C₄H₆ (space group C2/m, no. 12) / DFT-LDA / atomic volume 7.6 A^3/atom
CdSc₄P₄Se (space group R3m, no. 160) / GGA-PBEsol / heat of formation -0.85 eV per atom
Hf₂SnSSe₅ (space group P3m1, no. 156) / r2SCAN0 / calculated band-gap energy 1.98 eV
MgMnF₆ (space group P312, no. 149) / DD-RSH-CAM / magnetization M 0.38 μB/atom
Ir₇Al₃ (space group C2/m, no. 12), biaxially strained by +2% in the (010) plane / r2SCAN meta-GGA / (010) out-of-plane strain -2.056 %
CrCoPt₆ (space group P4mm, no. 99) / r2SCAN-L / magnetization M 0.00 μB/atom
W₃Cr₂ (space group P4/mmm, no. 123) / PET-OMat-S (machine-learned potential) / Hill-averaged shear modulus GH 122.4 GPa / E_VRH 319.3 GPa / elastic stiffness constant C11 465.7 GPa / elastic stiffness constant C12 169.1 GPa / elastic stiffness constant C13 176.2 GPa / elastic stiffness constant C33 469.4 GPa
TiAg₂Al (space group P4/mmm, no. 123) / GGA-PBEsol / incompressibility 121 GPa
CuZnF5 (space group C2/m), on the lattice of CuHgF5 / PBEsol+DMFT / maximum PM-phase persistent d-shell moment 1.844 μB / largest instantaneous d-shell magnetic moment 1.882 μB
FePt6Pd (space group Pmm2) / r2SCAN meta-GGA / magnetization M 0.63 μB/atom
Mg7Tl (space group P-6m2) / vdW-DF2 / DOS within ~0.2 eV of EF 0.424 states/eV per atom
HfZr₆In (space group Amm2, no. 38), -1.6% [001] uniaxial strain / HSE06 hybrid DFT / calculated band-gap energy 0.00 eV
HfOI₂ (space group R3m, no. 160), 1 GPa / HSE06+D3 / a-axis lattice constant 3.670 Å / c 23.77 Å / crystal density 8.054 g/cm3 / average nearest-neighbor distance 2.595 Å / minimum first-shell coordination distance d_min of O 2.119 Å / longest O bond length in the first coordination shell 2.119 Å
C₃H₆N₈ (space group P1̄, no. 2) / PET-OMat-S+D3(BJ) (machine-learned potential) / atomic volume 8.7 A^3/atom; vs measured: volume 8.57 Å³/atom (150 K, diffraction)
In₃Ga₅As₈ (space group R3m, no. 160), 1 GPa / r2SCAN meta-GGA / a-axis lattice constant 4.102 Å / c 80.72 Å / crystal density 5.475 g/cm3 / average nearest-neighbor distance 2.479 Å / minimum first-shell coordination distance d_min of Ga 2.433 Å / longest Ga bond length in the first coordination shell 2.491 Å
HfAuNi₄ (space group F4̄3m, no. 216) / r2SCAN meta-GGA / DOS within ~0.2 eV of EF 0.588 states/eV per atom
MnTe₂ (manganese ditelluride) (space group R3̄m, no. 166) / r2SCAN+rVV10 / DOS within ~0.2 eV of EF 0.401 states/eV per atom / electron spin polarization in an energy window around EF 67.91 % / maximum spin magnetic moment on a single atom 3.535 μB; vs measured: MnTe2 (pyrite, Pa-3): ordered moment 5 μB (for Mn)
Sc4WMn5 (space group P4/mmm), spins alternating (100) planes / HSE06 hybrid DFT / magnetization M 0.00 μB/atom
Sc₅Sb₄Te (space group Immm, no. 71) / GGA-PBEsol / heat of formation -1.04 eV per atom
Pt2Cu2Mn (space group R-3m), on the lattice of Pt2Cu2Al / r2SCAN meta-GGA / average nearest-neighbor distance 2.595 Å / mean bond length between the Mn site and its 12 nearest neighbours 2.648 Å
V₄ZnC₂As (space group P6̄m2, no. 187) / r2SCAN meta-GGA / atomic volume 11.8 A^3/atom
In₂SnSTe₂ (space group P3m1, no. 156) / r2SCAN+SOC / DOS within ~0.2 eV of EF 0.262 states/eV per atom
SrFeCr₂O₈ (space group P3̄m1, no. 164), -1% [112̄0] uniaxial strain / HSE12s / maximum spin magnetic moment on a single atom 4.254 μB
Zr₃TaNb₈ (space group R3m, no. 160), biaxially strained by -0.5% in the (101̄0) plane / r2SCAN meta-GGA / (101̄0) out-of-plane strain 0.686 %
MgBeSnPbAs₄ (space group C2, no. 5), ordered C2 structure / MACE-MPA-0 (machine-learned potential) / incompressibility 56 GPa
BaSrS₂O₈ (space group P3̄m1, no. 164) / DFT-LDA / heat of formation -2.54 eV per atom
In8P3Sb5 (space group Cm), Cm order with 29% unlike pairs / r2SCAN meta-GGA / atomic volume 31.4 A^3/atom
Ca₃SO₆ (space group R3̄, no. 148) / DFT-LDA / average electron effective mass 0.90 mₑ
Nb₃Fe₂Au (space group P4/mmm, no. 123) / GGA-PBEsol / elastic stiffness constant C13 178.0 GPa / elastic stiffness constant C33 304.7 GPa / elastic stiffness constant C44 81.70 GPa / maximum spin magnetic moment on a single atom 0.256 μB / polycrystalline Poisson's ratio ν (Hill average) 0.357 / vL (polycrystal) 5.269 km/s
WC-type vanadium carbide / HSE06 hybrid DFT / magnetization M 0.45 μB/atom
L12 PdCu₃ (space group Pm3̄m, no. 221), +1% [001] uniaxial strain / r2SCAN meta-GGA / atomic volume 12.5 A^3/atom; vs measured: unstrained PdCu3 (Pm-3m): volume 12.56 Å³/atom (diffraction)
IrMn₈ (space group I4/mmm, no. 139), same cell size and shape as IrNi₈ / HSE06 hybrid DFT / calculated band-gap energy 0.00 eV